Calculations on monoclinic Bi4 Sb4 Se7 Te5 in P2/m with r²SCAN+D3(BJ) yield a computed electronic band gap of 0.0 eV.
Calculations on monoclinic Al6 As1 P2 Sb3 in Cm with PW91 (remark: doubtful: it includes the strain energy of another functional's geometry) yield an E_f of -0.4 eV atom⁻¹.
With r²SCAN+rVV10, we obtain for the (110) B2 MgSc surface in Pm-3m (12.6 Å film) an electron work function of 3.9 eV.
Calculations on the (010) orthorhombic Pd1 S2 surface in Pbca (11.2 Å film) with PBEsol (remark: doubtful) yield an electron work function of 4.8 eV.
With LDA+U, we obtain for tetragonal Ba2 O6 Sn1 Ti1 in P4/mmm a cell volume per atom of 13 Å3/atom.
With r2SCAN, we obtain for the (111) surface of diamond (C) (16.4 Å film, hydrogen-capped) an ionization energy of 3.5 eV.
With PET-OMat-S (machine-learned potential), we obtain for monoclinic Au2 I2 P1 Te3 in Pm an E_f of -0.1 eV atom⁻¹.
With PBEsol, we obtain for Mg3P2O8 in R-3m a cell volume per atom of 10 Å3/atom. In the lab, Mg3P2O8 (P21/c) shows a volume of 12.24 Å³/atom (296 K, diffraction).
With LDA, we obtain for a neutral zirconium-site vacancy (site 1 of 2) in orthorhombic Hf1 O8 Zr3 in Amm2 (24-atom cell) a computed largest energy gap near the Fermi level of 3.560 eV and a computed E_LUMO − E_HOMO of 0.000 eV.
With PBE+D3, we obtain for the (010) surface of demicheleite-(I) (BiSI) in Pnma (8.3 Å film) (remark: doubtful: it includes the strain energy of another functional's geometry) a γ_surf of 0.5 J/m^2.
Calculations on monoclinic Cd1 Mg1 O12 Si4 Sn2 in C2 with r2SCAN yield an average electron effective mass of 0.82 m₀.
Calculations on wurtzite InN with r²SCAN+D3(BJ) (remark: doubtful: it includes the strain energy of another functional's geometry) yield an E_f of -0.1 eV atom⁻¹. In experiments on it, the formation enthalpy is -4.8 kcal/mol (298 K).